Computed values

Task: estimate the PET-OMAD-S (machine-learned potential) result for β-Si3N4 (space group P6_3/m).
Answer: mean atomic volume 10.5 Å³/atom
Experimentally, it has a volume of 10.39 Å³/atom (150 K, diffraction).

Q: What does PET-OMat-S (machine-learned potential) give for CsCl-type ScRu?
A: The mean atomic volume is 16.6 Å³/atom.
In the lab, ScRu (Pm-3m) shows a volume of 16.43 Å³/atom (diffraction).

Task: estimate the r²SCAN result for Ba (space group Im-3m).
Answer: mean atomic volume 65.1 Å³/atom
Experimentally, Ba (Im-3m) has a volume of 63.44 Å³/atom (300 K, diffraction).

Q: What does MACE-MPA-0 (machine-learned potential) give for KBiO3 (space group R-3)?
A: The mean atomic volume is 18.1 Å³/atom.

Task: estimate the PBE+D3(BJ) result for CdI2-type PtSe2.
Answer: mean atomic volume 19.8 Å³/atom
In the lab, it shows a volume of 20.18 Å³/atom (diffraction).

Task: estimate the PET-OMat-S (machine-learned potential) result for zinc-blende CdS.
Answer: mean atomic volume 26.1 Å³/atom
Experimentally, CdS (F-43m) has a volume of 24.81 Å³/atom (diffraction).

Task: estimate the r2SCAN+D3(BJ)-ATM result for AlGaI6O18 (space group P3).
Answer: mean atomic volume 14.2 Å³/atom

Task: estimate the PBE result for L12 Ni3Pt (space group Pm-3m).
Answer: mean atomic volume 12.2 Å³/atom

Task: estimate the PBE result for Bi4SnGe3O14 (space group R-3m).
Answer: mean atomic volume 12.8 Å³/atom

Task: estimate the MACE-MPA-0 (machine-learned potential) result for alpha-cristobalite SiO2 (space group P4_12_12).
Answer: mean atomic volume 15.5 Å³/atom
Experimentally, it has a volume of 14.27 Å³/atom (diffraction).

Task: estimate the PBE result for CdZn3Se3Te (space group Pmm2).
Answer: mean atomic volume 26.5 Å³/atom

Q: What does PBE give for BaSrMg2 (space group Cm)?
A: The mean atomic volume is 39.0 Å³/atom.

Task: estimate the PET-MAD-S 1.6 (machine-learned potential) result for Si2CGe (space group Pmn21).
Answer: mean atomic volume 14.7 Å³/atom

Q: What does PBEsol give for ScNi6C2S2 (space group Pm)?
A: The mean atomic volume is 12.7 Å³/atom.

Q: What does PBEsol give for Al3Co (space group Pm-3m)?
A: The mean atomic volume is 13.3 Å³/atom.

Q: What does r2SCAN+rVV10 give for RbWO3 (space group Pm-3m)?
A: The mean atomic volume is 12.5 Å³/atom.

Q: What does PBEsol give for FeCo2Si (space group Fm-3m)?
A: The mean atomic volume is 10.8 Å³/atom.

Task: estimate the optB88-vdW result for Mg5ZnO6 (space group P31m).
Answer: mean atomic volume 12.3 Å³/atom

Task: estimate the PET-MAD-S 1.6 (machine-learned potential) result for In4SbAs3 (space group Cm).
Answer: mean atomic volume 29.9 Å³/atom

Q: What does PBE+D3(BJ) give for B2NP (space group Cm) (remark: doubtful: it relaxed to a cell whose proportions differ from the given one's by over 8%)?
A: The mean atomic volume is 9.5 Å³/atom.

Task: estimate the MACE-MPA-0 (machine-learned potential) result for LiInAg6O4 (space group R-3m).
Answer: mean atomic volume 18.6 Å³/atom

Q: What does PET-OMAD-S (machine-learned potential) give for 3C-Ag?
A: The mean atomic volume is 16.6 Å³/atom.
As measured, it has a volume of 17.06 Å³/atom (diffraction).

Task: estimate the GFN1-xTB (tight binding) result for Bi4Se3 (space group C2/m).
Answer: mean atomic volume 27.4 Å³/atom
Experiment gives Bi4Se3 (R-3m) a volume of 30.08 Å³/atom (diffraction).

Task: estimate the PBEsol result for laurionite-type HPbOBr.
Answer: mean atomic volume 18.5 Å³/atom